DFT results

Crystal & Symmetry & Functional & Result & lab value \\
\hline
rhombohedral CsGeI3 & - & HSE06 & mean atomic volume 42 Å^3/atom & volume = 42.79 Å³/atom (293 K, diffraction) \\
Cs2NaAlP2 & Ibam & HSE06 & calculated band-gap energy 2.3 eV & - \\
Na2PdPtH6 & Fm-3m & r²SCAN & E_compound − E_competing phases 30 meV atom⁻¹; density of states at the Fermi energy 0.12 per eV per atom & - \\
RbScSn2O6 & C2/m & r²SCAN+rVV10 & ΔHf -2.4 eV atom⁻¹ & - \\